Computed values

Within SevenNet-0 (machine-learned potential), SrHfNi2Sb2 in R3m, rhombohedral (+1% [1-100] uniaxial strain) is found to have a volume per atom of 23.1 Å³/atom.
As measured, unstrained FeAl (Pm-3m) has a volume of 12.32 Å³/atom (diffraction). FeAl in Pm-3m, cubic ((001) in-plane biaxial strain of +1.6%) was studied in DFT-PBE, where its volume per atom equals 12.0 Å³/atom.
Within MACE-MPA-0 (machine-learned potential), ScAl2InO6 in R3, rhombohedral is found to have a volume per atom of 10.3 Å³/atom.
Experimentally, NaPt2 (Fd-3m) has a volume of 17.45 Å³/atom (diffraction). C15 NaPt2 was studied in DFT-PBE, where its volume per atom equals 18.1 Å³/atom.
Within MACE-MPA-0 (machine-learned potential), W2MoO9 in Cmmm, orthorhombic ((100) in-plane biaxial strain of -3%) is found to have a volume per atom of 14.9 Å³/atom.
Zn4SiS6 in Cc, monoclinic was studied in MACE-MPA-0 (machine-learned potential), where its volume per atom equals 20.4 Å³/atom.
W2Re2Se7Te in Pm, monoclinic was studied in PBE+D3(BJ), where its volume per atom equals 20.1 Å³/atom.
Within DFT-PBE, SnGe in F-43m, cubic is found to have a volume per atom of 30.6 Å³/atom.
Ba2NbRuO6 in Fm-3m was studied in DFT-r2SCAN, where its volume per atom equals 13.5 Å³/atom.
In3GaBi4 in P-43m, cubic was studied in PET-MAD-S 1.6 (machine-learned potential), where its volume per atom equals 36.8 Å³/atom.
KLaZr2Se6 in P4/mmm, tetragonal (at p = 6 GPa) was studied in DFT-PBEsol, where its volume per atom equals 25.5 Å³/atom.
Within DFT-PBE, HfNbO4 in R-3m, rhombohedral is found to have a volume per atom of 10.7 Å³/atom.